DFT results

Experiment gives CdSe (F-43m) a = 6.077 Å (zinc blende). Calculations on zinc-blende CdSe with DFT (LDA) yield a length of lattice vector a of 5.998 angstrom. Calculations on InGaAl3As5 (Cm) with vdW-DF2 yield a ΔH_mix relative to Ga2Al3As5 (Imm2) and In2Al3As5 (Imm2) of 2.275 meV per atom. Calculations on orthorhombic perovskite SrZrO3(001) (Pnma) (slab thickness = 5.8 Å) with DFT-PBEsol yield an electron affinity χ of 1.98 eV. Calculations on Ge substituting for Si (site 2 of 2) in Mg4SnSi3N8 (C2) (1 in 6) with DFT-PBE yield a length of lattice vector a of 6.652 angstrom, a b lattice parameter of 8.507 angstrom, a lattice parameter c of 6.658 angstrom, a mean dopant-site bond length (CN = 4) of 1.903 angstrom and a per-atom volume change ΔV/V_0 of 1.380 %. With HSE03, we obtain for Br_Cl in K2PtCl4 (P4/mmm) (1 out of 16) a theoretical largest E_g near the Fermi energy of 3.003 eV and a theoretical electronic gap between occupied and empty levels of 3.003 eV. Experiment gives the (110) surface of InSb (F-43m) an ionisation energy of 4.77 eV (single crystal, (110) face, 300 K, p-type, 5e14 cm-3, photoelectric emission). Calculations on zinc-blende InSb(110) (slab thickness = 6.9 Å) with MS2 yield an E_vac − E_VBM of 4.71 eV. Calculations on the (110) surface of Pb2SSe (P4/mmm) (12.0 Å film) with DFT (LDA) yield an E_vac − E_VBM of 4.66 eV. Calculations on L11 NiCu(10-10) (slab thickness = 4.3 Å) with RPBE yield an E_vac − E_F of 4.58 eV. Measurements on MgTe (P63mc) find a formation enthalpy of -208 kJ/mol, or -1.08 eV/atom (wurtzite (B4), 298 K). Calculations on wurtzite MgTe (P6_3mc) with DFT (LDA) (remark: doubtful: it includes the strain energy of another functional's geometry) yield an E_f of -0.81 eV/atom. With DFT-PBEsol, we obtain for a (001)-cut slab of Ba2CuO3 (≈13-Å-thick layer, indices in the ordered crystal's lattice basis) a length of lattice vector a of 3.784 angstrom, a b lattice parameter of 4.097 angstrom, an average nearest-neighbor distance of 2.181 angstrom and a vertical distance between the top and bottom atoms of 10.29 angstrom. With PET-OMat-S (machine-learned potential), we obtain for SiGe5 (P2_1) a V/N of 21.0 Å^3/atom. Calculations on Bi_Ge in Cd2SnGeO6 (R3) (1 out of 4) with MS2 (remark: doubtful: it includes the strain energy of another functional's geometry) yield a ΔE_sub of 2.97 eV. With MS2, we obtain for Ge3C2S2 (P3) a density of electronic states g(E) within roughly 0.4 eV on either side of the Fermi level of 0.147 states/eV per atom. Calculations on W_Nb^{0} in WNbSe2Te2 (P3m1) (24-atom supercell) with PBE+D3(BJ) (remark: doubtful) yield a density of electronic states g(E) within roughly 0.4 eV on either side of the Fermi level of 0.352 states/eV per atom. With DFT-PBEsol, we obtain for the (001) surface of Hf2TiN3 (Immm) (14.0 Å film) an E_vac − E_F of 3.62 eV. With DFT-PBEsol, we obtain for N_O (site 3 of 4) in LaScSi2O7 (C2) (with 4.76% nitrogen) a total magnetic moment per cell of 1 μB and a highest spin magnetic moment among all atomic sites of 0.692 μB. In the lab, MgAg (Pm-3m) shows a volume of 18.00 Å³/atom (diffraction). With DFT-PBEsol, we obtain for B2 MgAg (Pm-3m) a V/N of 17.7 Å^3/atom. With PET-OMat-S (machine-learned potential), we obtain for SrAgAs (P63/mmc) an E_f of -0.79 eV/atom. Calculations on PtPdCo2(110) (Pmmm) (slab thickness = 6.5 Å) with WC yield a density of electronic states g(E) within roughly 0.2 eV on either side of the Fermi level of 1.210 states/eV per atom, a spin polarization near E_F of -69.30 % and a highest spin magnetic moment among all atomic sites of 2.047 μB. With PBE+D3, we obtain for Ga2CO(11-20) (P3m1) (slab thickness = 8.3 Å) (remark: doubtful: it includes the strain energy of another functional's geometry) a surface energy of 1.53 J m-2. Calculations on HfWO5 (Pmc21) with DFT-PBEsol yield a theoretical largest E_g near the Fermi energy of 2.369 eV and a theoretical electronic gap between occupied and empty levels of 2.369 eV. With DFT-PBE, we obtain for Cr_Mn^{0} in spinel MnCr2O4 (28-atom supercell) a total magnetic moment per cell of 5 μB and a highest spin magnetic moment among all atomic sites of 4.249 μB. Calculations on La2ScFeO6(11-20) (P-6m2) (slab thickness = 5.7 Å) with DFT-PBE (remark: not the ground state) yield an average nearest-neighbor distance of 2.019 angstrom, a film thickness measured between the outermost atomic centers of 3.902 angstrom and a smallest interatomic separation of 1.810 angstrom. Calculations on TaMo4(0001) (R-3m) (slab thickness = 13.7 Å) with PET-OMat-S (machine-learned potential) yield a surface energy of 2.86 J m-2. Calculations on a neutral Si vacancy (site 5 of 6) in Ge3Si6C (Cm) (30-atom cell, from the pure elements) with DFT-PBE (remark: doubtful: it includes the strain energy of another functional's geometry) yield an E_form of 1.97 eV. Calculations on Hg_Ga in α-GaF3 (1 out of 8) with mBJ yield a total magnetic moment per cell of 1 μB and a highest spin magnetic moment among all atomic sites of 0.278 μB. Calculations on Hf_Sb in hexagonal Ge2Sb2Te5 (P-3m1) (1 out of 8) with r2SCAN+rVV10 yield a ΔE_sub of -1.61 eV. Calculations on an atomically thin sheet of Hf4ZrSe10 (C2/m) (number of layers: 1) with LAK yield a theoretical band gap of 1.08 eV. With DFT-PBEsol, we obtain for Nb2Cr2CN(110) (P4mm) (slab thickness = 4.3 Å) an E_vac − E_F of 4.05 eV. Calculations on Hf3Nb2C5 (R-3m) with DFT-PBEsol yield a bulk modulus B of 278 GPa. With r2SCAN+D3(BJ), we obtain for an atomically thin sheet of In4Se3S (Cm) (number of layers: 1) an E_f of -0.63 eV/atom. Calculations on W3MoS8 (Imm2) with PBE+D3(BJ) yield a length of lattice vector a of 3.153 angstrom, a b lattice parameter of 24.25 angstrom, a lattice parameter c of 5.462 angstrom, a density of 7.187 g/cm³, an average nearest-neighbor distance of 2.405 angstrom and an average distance from S to its 3 nearest neighbors of 2.405 angstrom.